DFT results

We ran PET-OMAD-S (machine-learned potential) on antiperovskite SnBa₃O (remark: without LO-TO splitting) and found that its top optical phonon is 151 cm-1. We ran PBEsol on IrCaGe₃ [I4mm, No. 107] (remark: without LO-TO splitting) and found that its top optical phonon is 255 cm-1. We ran PBEsol on TaNO [C2/m] (-4.5% uniaxial strain along [001]) (remark: without LO-TO splitting) and found that its top optical phonon is 956 cm-1. Experiment gives unstrained TaNO (P21/c) a highest zone-centre phonon of 835 cm⁻¹ (powder, Raman at ambient conditions). When Zn₃Cd₃S₂Te₄ [P3m1, No. 156] (strained +2.25% in shear between [11̄00] and [0001]) is calculated with r2SCAN (remark: without LO-TO splitting), the top optical phonon is 313 cm-1.